Computed values

Na₂InCl₃ (P3̄m1) was studied in PET-OMAD-S (machine-learned potential) (remark: without LO-TO splitting), where its ω_max(Γ) equals 224 cm^-1.
Within LDA, GaYP₂ (P3m1) is found to have a m_h* (harmonic average over directions) of 1.248 m0.
In the lab, AlN (F-43m) shows a highest zone-centre phonon of 646 cm⁻¹ (film, infrared spectroscopic ellipsometry). Within PBE, aluminum nitride (AlN) (under uniaxial strain of +2.4% in the [112̄0] direction) (remark: without LO-TO splitting) is found to have an ω_max(Γ) of 701 cm^-1.
Within PBE, Hf₄TiCN₄ (R3m) (uniaxial [112̄0] strain of +1.5%, laterally clamped) is found to have a N(E) within ~0.2 eV of E_F of 0.307 states/eV per atom, a total energy per atom referenced to zero strain of 3.461 meV per atom and a uniaxial stress (tension positive) of 6.578 GPa.
Sr₂RuTiO₆ (P4/mmm) was studied in TPSS (remark: doubtful), where its max. atomic spin moment m_s equals 0.489 Bohr magnetons.
When HgTe (F-43m) is measured, the volume is 33.85 Å³/atom (diffraction). Within r²SCAN, cubic mercury telluride (F4̄3m) is found to have a mean atomic volume of 35.6 Å³ per atom.
Experiment gives CsBe2BO3F2 (R32) a size of the birefringence of 0.064 (at 400 nm). Within PBE, CsBe₂BO₃F₂ (R32) is found to have a lowest zone-centre optic mode frequency (negative when imaginary) of 66.43 cm^-1, an average high-frequency dielectric constant of 2.274, a n_∞ (orientational average) of 1.508 and a birefringence Δn (n_e − n_o) of -0.067.
Within PBEsol+D3, ordered Sn₀.₈Ge₀.₂Se₂ (P3̄m1) (remark: doubtful: it includes the strain energy of another functional's geometry) is found to have a ΔE_f of -0.35 eV/atom.
In experiments on unstrained LaAlSi (body-centered tetragonal, LaPtGe-type, I41md), the highest zone-centre phonon is 422 cm⁻¹ (single crystal, 300 K, polarized Raman spectroscopy). Within PBE, LaAlSi (I4₁md) (ε_biax = -1% in the (001) plane) (remark: without LO-TO splitting) is found to have an ω_max(Γ) of 410 cm^-1.
Within MACE-MPA-0+D3(BJ) (machine-learned potential), CdZnGa₄O₈ (F4̄3m) (under uniaxial strain of -2.4% in the [110] direction) is found to have a mean atomic volume of 11.0 Å³ per atom.
Within r²SCAN, HfTaNb₂C₄ (Cmmm) (under 1.5 GPa pressure) is found to have a mean atomic volume of 11.4 Å³ per atom.
Measurements on unstrained SiO2 (P3221) find a volume of 12.56 Å³/atom (diffraction). Within PBEsol+D3(BJ), α-quartz silica (P3₂21) (ε_biax = +1% in the (0001) plane) is found to have a mean atomic volume of 12.6 Å³ per atom.
Li₂FeCuO₄ (I4̄m2) (under uniaxial strain of -1.5% in the [001] direction) was studied in PBEsol, where its N(E) within ~0.2 eV of E_F equals 0.548 states/eV per atom, its electron spin polarization in an energy window around E_F equals -21.96 %, its max. atomic spin moment m_s equals 2.801 Bohr magnetons, its total energy per atom referenced to zero strain equals 0.647 meV per atom and its uniaxial stress (tension positive) equals -1.601 GPa.
Within LAK, AlB₅N₆ (Amm2) (under 3 GPa pressure) is found to have a theoretical band-gap energy of 2.66 eV.
Within PBEsol, Mg₂AsI (R3m) (+3% biaxial strain parallel to (0001), zero out-of-plane strain) (remark: without LO-TO splitting) is found to have an ω_max(Γ) of 335 cm^-1.
CsRb₃I₂Br₂ (I4/mmm) was studied in LDA, where its mean atomic volume equals 43.4 Å³ per atom.
LuTaP₂Cl₂ (R3̄m) was studied in PET-OMat-S (machine-learned potential), where its ΔE_f equals -0.60 eV/atom.
Within PBE, Ba₂SbTaS₆ (R3̄) is found to have a mean atomic volume of 25.9 Å³ per atom.
Within LAK, In₄P₂AsSb (C2) (remark: doubtful: it includes the strain energy of another functional's geometry) is found to have an energy difference ΔE with respect to the Pmm2 ordered configuration of 0.807 meV per atom.
zinc-blende ruthenium nitride was studied in LDA, where its mean atomic volume equals 11.3 Å³ per atom.
Within PBE, TiNbN2 (P4/mmm) (+2% uniaxial strain along [100], other dimensions held) is found to have a theoretical band-gap energy of 0.00 eV.
Measurements on unstrained PbTeO3 (C2/c) find a volume of 17.46 Å³/atom (295 K, diffraction). Within SevenNet-0 (machine-learned potential), lead tellurite (PbTeO₃) (P2₁/m) (under uniaxial strain of +1% in the [010] direction) is found to have a mean atomic volume of 18.1 Å³ per atom.
Within PBE+D3(BJ), a freestanding sheet of hafnium diselenide (HfSe₂) is found to have a valence band maximum below the vacuum level of 5.47 eV.
Within LDA (VWN), Fe₃CoPtNi (P4mm) (ε_biax = +1% in the (001) plane) is found to have a N(E) within ~0.2 eV of E_F of 1.037 states/eV per atom, an electron spin polarization in an energy window around E_F of -62.18 % and a max. atomic spin moment m_s of 2.699 Bohr magnetons.